In the lab, unstrained KO3Cl (P21/m) shows a highest zone-centre phonon of 982 cm⁻¹ (Raman).
Q: What does PBEsol give for KO3Cl phase II (R3m, #160) (using the KO3Br cell parameters) (remark: without LO-TO splitting)?
A: The highest zone-center phonon is 896 cm⁻¹.

Task: estimate the optB88-vdW result for NiSi2 (Fm-3m) (remark: without LO-TO splitting).
Answer: highest zone-center phonon 303 cm⁻¹

Task: estimate the SevenNet-0 (machine-learned potential) result for SnGeO4 (Cmmm, #65) (+2.25% [010]/[001] shear strain) (remark: without LO-TO splitting).
Answer: highest zone-center phonon 757 cm⁻¹

Task: estimate the PET-OMat-S (machine-learned potential) result for CoNiSi2As2 (R3m) (remark: doubtful: it relaxed to a cell whose proportions differ from the given one's by over 8%; without LO-TO splitting).
Answer: highest zone-center phonon 298 cm⁻¹

Task: estimate the SevenNet-0 (machine-learned potential) result for PbSiGe (Cm, #8) (remark: doubtful: it relaxed to a cell whose proportions differ from the given one's by over 8%; without LO-TO splitting).
Answer: highest zone-center phonon 364 cm⁻¹

Task: estimate the PBEsol result for wurtzite MgTe (P6_3mc, #186) (starting prototype: wurtzite) (remark: without LO-TO splitting).
Answer: highest zone-center phonon 261 cm⁻¹

Q: What does PBE+D3(BJ) give for AlPS4 (P-42c) (remark: without LO-TO splitting)?
A: The highest zone-center phonon is 584 cm⁻¹.

Q: What does MACE-MPA-0 (machine-learned potential) give for LaYN2 (P4/mmm, #123) (remark: without LO-TO splitting)?
A: The highest zone-center phonon is 349 cm⁻¹.

Task: estimate the SevenNet-l3i5 (machine-learned potential) result for La3TiAl2O9 (P4/mmm) (remark: without LO-TO splitting).
Answer: highest zone-center phonon 687 cm⁻¹

Task: estimate the MACE-MPA-0 (machine-learned potential) result for ZrNbO4 (Pmc21) (remark: without LO-TO splitting).
Answer: highest zone-center phonon 562 cm⁻¹

Experiment gives unstrained Sn (beta-Sn, body-centred tetragonal, I41/amd) a highest zone-centre phonon of 125.1 cm⁻¹ (300 K, Raman scattering).
Q: What does PBE give for β-Sn (-1.6% [110] uniaxial strain) (remark: without LO-TO splitting)?
A: The highest zone-center phonon is 125 cm⁻¹.

Task: estimate the PBE result for InAlAsSb (Pmm2, #25) (remark: without LO-TO splitting).
Answer: highest zone-center phonon 317 cm⁻¹

Measurements on unstrained SiO2 (P3221) find a highest zone-centre phonon of 1157 cm⁻¹ (1.5 K, infrared reflectivity fit).
Task: estimate the PET-OMAD-S+D3(BJ) (machine-learned potential) result for alpha-quartz SiO2 (P3_221, #154) (+2% (0001) biaxial strain) (remark: without LO-TO splitting).
Answer: highest zone-center phonon 1122 cm⁻¹

Q: What does SevenNet-0+D3(BJ) (machine-learned potential) give for SrZnNF (P4/nmm) (remark: without LO-TO splitting)?
A: The highest zone-center phonon is 535 cm⁻¹.

Task: estimate the revPBE result for Li4Cl3Br (Cmmm, #65) (ε = -3% along [100], all other strain components zero) (remark: without LO-TO splitting).
Answer: highest zone-center phonon 387 cm⁻¹

Task: estimate the PBEsol result for CsRbO (F-43m) (-1% biaxial strain in the (001) plane) (remark: without LO-TO splitting).
Answer: highest zone-center phonon 163 cm⁻¹

Task: estimate the SevenNet-0 (machine-learned potential) result for Sr2ZrSnO6 (C2/m, #12) (remark: without LO-TO splitting).
Answer: highest zone-center phonon 734 cm⁻¹

Q: What does PBEsol give for MgScSe2I (I-4m2) (at 3 GPa) (remark: without LO-TO splitting)?
A: The highest zone-center phonon is 321 cm⁻¹.

Task: estimate the PET-OMat-S (machine-learned potential) result for TaCo2Ni (Pmm2, #25) (remark: without LO-TO splitting).
Answer: highest zone-center phonon 257 cm⁻¹

Task: estimate the LDA result for MgSnS2 (P4mm, #99) (remark: without LO-TO splitting).
Answer: highest zone-center phonon 381 cm⁻¹

Task: estimate the PET-MAD-S 1.6 (machine-learned potential) result for Ag2CuSn (Pm, #6) (remark: without LO-TO splitting).
Answer: highest zone-center phonon 173 cm⁻¹

Task: estimate the MACE-MPA-0 (machine-learned potential) result for Ta6WSi7 (C2/m, #12) (remark: without LO-TO splitting).
Answer: highest zone-center phonon 464 cm⁻¹

Q: What does PBE give for WO3 (P4/nmm) (-2% biaxial strain in the (001) plane) (remark: without LO-TO splitting)?
A: The highest zone-center phonon is 1087 cm⁻¹.

Q: What does PBE give for HgAs2O6 (P-31m, #162) (remark: without LO-TO splitting)?
A: The highest zone-center phonon is 684 cm⁻¹.

Q: What does PET-OMat-S (machine-learned potential) give for TlGaSTe (Pm) (remark: doubtful: it relaxed to a cell whose proportions differ from the given one's by over 8%; without LO-TO splitting)?
A: The highest zone-center phonon is 303 cm⁻¹.

Task: estimate the GFN1-xTB (tight binding) result for TiS (P-6m2) (+1% uniaxial strain along [0001]) (remark: without LO-TO splitting).
Answer: highest zone-center phonon 285 cm⁻¹

Q: What does PET-OMat-S+D3(BJ) (machine-learned potential) give for MgCd3Zn2S6 (P3m1, #156) (remark: without LO-TO splitting)?
A: The highest zone-center phonon is 386 cm⁻¹.

Task: estimate the PET-OMat-S (machine-learned potential) result for Ga3NP2 (P3m1, #156) (remark: without LO-TO splitting).
Answer: highest zone-center phonon 549 cm⁻¹

Q: What does PBEsol give for Sn3In2O6 (I4/mmm) (remark: without LO-TO splitting)?
A: The highest zone-center phonon is 582 cm⁻¹.

Q: What does PET-OMAD-S (machine-learned potential) give for a sheet of GeSSe (remark: without LO-TO splitting)?
A: The highest zone-center phonon is 363 cm⁻¹.

Q: What does PET-MAD-S 1.6 (machine-learned potential) give for CdSiBi2 (P3m1, #156) (remark: without LO-TO splitting)?
A: The highest zone-center phonon is 313 cm⁻¹.

Q: What does PET-MAD-S 1.6 (machine-learned potential) give for B2NP (P3m1, #156) (remark: without LO-TO splitting)?
A: The highest zone-center phonon is 1001 cm⁻¹.